DFT (r2SCAN) run on SnNa4O3 [Cc, No. 9] finished: total magnetic moment per atom = 0.00 μB per atom
DFT (r2SCAN) run on CoVB2 [Amm2, No. 38] finished: heat of formation = -0.48 eV atom⁻¹
DFT (r2SCAN) run on Ba2SnSb2S6 [P-3] finished: V/N = 30.1 Å3/atom
DFT (PBE) run on Cr3W3B2C [P-62m, No. 189] finished: bulk modulus K = 330 GPa
hybrid DFT (HSE06) run on Na9Sm6NbO16 [P2] finished: heat of formation = -2.62 eV atom⁻¹
DFT (r2SCAN) run on CdCaO2 [P4/mmm, No. 123] finished: V/N = 13.4 Å3/atom
r²SCAN+rVV10 run on K4HgAs2 [R-3m] finished: V/N = 37.2 Å3/atom [experimental value: volume = 37.93 Å³/atom (diffraction)]
r²SCAN+rVV10 run on ThSrBr6 [R-3, No. 148] finished: heat of formation = -2.09 eV atom⁻¹